1. alpha-platinic oxide in P6_3mc, no. 186: PET-OMat-S+D3(BJ) (machine-learned potential) volume 12.0 Å³/atom
2. PbSnSeTe in P4/mmm: TPSS volume 31.3 Å³/atom
3. Hg2SeTe in P3m1: Stillinger-Weber (force field) volume 30.8 Å³/atom
4. MgHg5S6 in Cm: r2SCAN volume 25.5 Å³/atom
5. trigonal Sn2CuAu in P-3m1, no. 164, -3% uniaxial strain along [0001]: PBEsol volume 20.0 Å³/atom
6. trigonal VNb4ZrN6 in P3m1, no. 156: PET-OMat-S (machine-learned potential) volume 10.9 Å³/atom
7. cubic zirconium oxide: PBEsol volume 10.9 Å³/atom; vs expt.: volume 11.34 Å³/atom (diffraction)
8. wurtzite indium monoarsenide: GFN1-xTB (tight binding) volume 28.1 Å³/atom; vs expt.: InAs (F-43m): volume 27.79 Å³/atom (diffraction)
9. face-centered cubic metallic rhodium: PBE volume 14.0 Å³/atom; vs expt.: volume 13.75 Å³/atom (diffraction)
10. tetragonal Nb2HfBa3O9 in P4/mmm, no. 123, at 3 GPa: PBEsol volume 13.6 Å³/atom
11. hexagonal PtLaSb in P-6m2, no. 187: PBE volume 25.7 Å³/atom
12. B1 yttrium monosulphide: r2SCAN volume 21.1 Å³/atom; vs expt.: volume 20.65 Å³/atom (diffraction)
13. monoclinic Ge3Sn3Si2 in Cm, no. 8: PET-OMat-S (machine-learned potential) volume 28.9 Å³/atom
14. tetragonal TiZrBa2O6 in P4/mmm, no. 123, -3% biaxial strain in the (001) plane: rigid-ion Morse (force field) volume 13.3 Å³/atom
15. orthorhombic RuSe2 (ruthenium diselenide) in Pnnm, no. 58: PBEsol volume 18.0 Å³/atom; vs expt.: RuSe2 (Pa-3): volume 17.41 Å³/atom (diffraction)
16. orthorhombic GeSi2O6 in C222, no. 21: r2SCAN volume 14.5 Å³/atom
17. orthorhombic Co12NbTi3 in Cmmm, no. 65, at 10 GPa: PET-OMAD-S (machine-learned potential) volume 10.7 Å³/atom
18. monoclinic Ga5BN3P3 in Cm, no. 8: MACE-MPA-0 (machine-learned potential) volume 14.5 Å³/atom
19. S in P3121: LDA volume 20.8 Å³/atom; vs expt.: S (Fddd): volume 25.78 Å³/atom (diffraction)
20. Ga5P2As3 in Imm2, -2% uniaxial strain along [010]: PBEsol volume 21.3 Å³/atom
21. rhombohedral GeSn2C2 in R3m, no. 160: rev-vdW-DF2 volume 18.2 Å³/atom
22. rhombohedral Na2Br3 in R-3c, no. 167: PET-MAD-S 1.6 (machine-learned potential) volume 28.2 Å³/atom
23. rhombohedral ScInN2 in R3m, no. 160: PBEsol volume 14.8 Å³/atom
24. Sn2SiC in P-6m2: rev-vdW-DF2 volume 25.3 Å³/atom